Computed values

When the (0 0 1) face of AgO (argentic oxide) (P21/c) (t_film = 5.4 Å) is calculated with r²SCAN, the average nearest-neighbor distance is 2.058 angstrom, the film thickness (nucleus to nucleus) is 4.123 angstrom and the shortest interatomic distance is 2.020 angstrom.
We ran MACE-MPA-0 (machine-learned potential) on CdZn2O3 (P31m) and found that its enthalpy of formation is -1.41 eV/atom.
When the (1 1 0) BC2N surface (P2221) (t_film = 12.8 Å) is calculated with HSE06@PBE (remark: doubtful: the step to a band edge, which was taken from another method's bands, may not hold here), the calculated direct band gap is 1.342 eV.
We ran LDA on CdI2-type hafnium(IV) sulfide and found that its hole effective mass (harmonic mean over directions) is 0.647 mₑ.
When aluminum-site lead (Pb_Al) in MgInAlO4 (R3m) (site fraction 1/4) is calculated with rSCAN, the calculated largest gap near EF is 1.524 eV and the calculated HOMO-LUMO gap is 0.000 eV.
We ran PBE on TiGeSi (Fdd2) and found that its average volume per atom is 15.2 Å³ per atom.
We ran optB88-vdW on a (0001) film of NbSi2 (about 9 Å thick) and found that its DOS near EF (about ±0.2 eV) is 0.785 states/eV per atom.
When 2H-tantalum disulphide (P63/mmc) is calculated with PBEsol (remark: doubtful: it includes the strain energy of another functional's geometry), the enthalpy of formation is -1.14 eV/atom. Experimentally, it has a formation enthalpy of -354 kJ/mol (powder, Kubaschewski's thermochemical tables).